1. orthorhombic RbInSe (rubidium indium selenide) in Cmcm, #63: vdW-DF2 cell volume per atom 39.3 Å³/atom
2. rhombohedral B2AsSb in R3m, #160, uniaxial strain ε = +1.5% along [1-100]: PBEsol cell volume per atom 16.0 Å³/atom
3. monoclinic Au2Ag8InSb (gold silver indium antimonide) in C2/m, #12, under 2.5 GPa: r2SCAN cell volume per atom 17.9 Å³/atom
4. PdCu2 in C2/m: EAM (force field) cell volume per atom 13.0 Å³/atom
5. monoclinic Al2BiAsTe4 in P2/m, #10: r2SCAN cell volume per atom 27.3 Å³/atom
6. wurtzite gallium(III) phosphide in P63mc, #186, under 1 GPa: GFN1-xTB (tight binding) cell volume per atom 22.2 Å³/atom [experiment: GaP (F-43m) at ambient pressure: volume = 20.24 Å³/atom (diffraction)]
7. orthorhombic intermetallic Cu2In in Cmcm, #63, +0.5% equibiaxial strain in (001): LDA cell volume per atom 14.4 Å³/atom
8. orthorhombic intermetallic Sc9HfZr2 in Immm, #71: BEEF-vdW cell volume per atom 23.6 Å³/atom
9. NbWAl in Imma: PET-OMat-S (machine-learned potential) cell volume per atom 16.8 Å³/atom
10. orthorhombic InGa2AlP4 (indium gallium aluminum phosphide) in Pmm2, #25: PBEsol cell volume per atom 21.4 Å³/atom
11. AuInTe4 in C2/m: PBEsol cell volume per atom 27.5 Å³/atom
12. trigonal VSnS2Te2 in P3m1, #156: HSE06+D3(BJ) cell volume per atom 23.2 Å³/atom
13. AlHf4N4 in I4/m, at 4 GPa: GAM cell volume per atom 12.2 Å³/atom
14. orthorhombic cesium strontium bromide in Pnma, #62: HSE06 cell volume per atom 40.4 Å³/atom
15. RhRu in Pm-3m: rVV10 (remark: doubtful) cell volume per atom 14.8 Å³/atom
16. orthorhombic Al5N2P2As in Imm2, #44: r2SCAN cell volume per atom 16.1 Å³/atom
17. cubic intermetallic ScPdAuSn in F-43m, #216: PET-MAD-S 1.6 (machine-learned potential) cell volume per atom 18.5 Å³/atom
18. orthorhombic intermetallic ZrNb2Mn in Immm, #71: PBEsol cell volume per atom 16.6 Å³/atom
19. RbNiAsF6 in P3: PBEsol0 cell volume per atom 16.8 Å³/atom
20. monoclinic Zn2SnTe3Se in Cm, #8: PBEsol cell volume per atom 29.4 Å³/atom
21. trigonal In6PSb5 in P3m1, #156: PET-MAD-S 1.6 (machine-learned potential) cell volume per atom 33.3 Å³/atom
22. monoclinic intermetallic Co2Fe3 in C2/m, #12: N12 cell volume per atom 11.0 Å³/atom
23. tetragonal intermetallic PdAuAgCu in P4mm, #99: r²SCAN+D3(BJ)-ATM+SOC cell volume per atom 15.1 Å³/atom
24. Zr3CuAu5Al3 in Imm2: PBEsol cell volume per atom 17.2 Å³/atom
25. tetragonal ordered Sr0.75Ca0.25Br2 in I4/mmm, #139, uniaxial strain ε = +3% along [001]: HSE06 cell volume per atom 33.7 Å³/atom
26. MgZn2SeTe2 in Imm2: PET-OMAD-S+D3(BJ) (machine-learned potential) cell volume per atom 26.5 Å³/atom
27. tetragonal LaMnFeGe2 (lanthanum manganese iron germanide) in I-4m2, #119: HSE03 cell volume per atom 19.8 Å³/atom
28. tetragonal intermetallic BaSrGa2Sn2 in P4mm, #99: SevenNet-0 (machine-learned potential) cell volume per atom 30.9 Å³/atom
29. NiO2F2 in P-1: r²SCAN+rVV10 cell volume per atom 10.8 Å³/atom
30. tetragonal LaNbS4 (lanthanum niobium sulfide) in I41/a, #88: TM cell volume per atom 24.6 Å³/atom
31. trigonal SnSi2Ge3 in P3m1, #156: MS0 cell volume per atom 23.6 Å³/atom
32. Au in Fm-3m, +1.5% uniaxial strain along [001]: r²SCAN+SOC (remark: doubtful: the k-mesh, or the interpolation on it, may be too coarse) cell volume per atom 17.4 Å³/atom [experiment: unstrained Au (Fm-3m): volume = 16.88 Å³/atom (293 K, diffraction)]